Calculated properties

In2B2N3P in Amm2
functional: DFT (PBEsol)
V/N: 12 Å3/atom

InGaSeTe in Fmmm, uniaxially strained by +1.5% along [010]
functional: PET-OMAD-S (machine-learned potential)
V/N: 27 Å3/atom

AgAuB2C2 in P-3m1
functional: rev-vdW-DF2
V/N: 11 Å3/atom

Sr2TaSnO6 in P4/mmm
functional: DFT (PBEsol)
V/N: 14 Å3/atom

HfTaC2 in P2/m, uniaxially strained by +1.2% along [100]
functional: vdW-DF
V/N: 12 Å3/atom

Ta4MoWCo2 in P4/mmm, +2.25% biaxial strain in the (110) plane
functional: CHGNet 0.3.0 (machine-learned potential)
V/N: 16 Å3/atom

CdCl2-type NiCl2 in R-3m
functional: PBE+D3(BJ)
V/N: 20 Å3/atom
experimental value: volume = 20.31 Å³/atom (diffraction)

AlN, uniaxially strained by +0.8% along [0001]
functional: r2SCAN meta-GGA
V/N: 10 Å3/atom
experimental value: unstrained AlN (P63mc): volume = 10.43 Å³/atom (diffraction)

LuAuSn in F-43m, at 1 GPa
functional: DFT (PBEsol)
V/N: 23 Å3/atom
experimental value: LuAuSn (F-43m) at ambient pressure: volume = 23.58 Å³/atom (diffraction)

Ga6P5As in P3m1
functional: DFT (PBEsol)
V/N: 21 Å3/atom

Ho2CoGa6Si4 in R-3m
functional: DFT (PBE)
V/N: 19 Å3/atom

B2 ScRu in Pm-3m
functional: PW91
V/N: 17 Å3/atom
experimental value: volume = 16.43 Å³/atom (diffraction)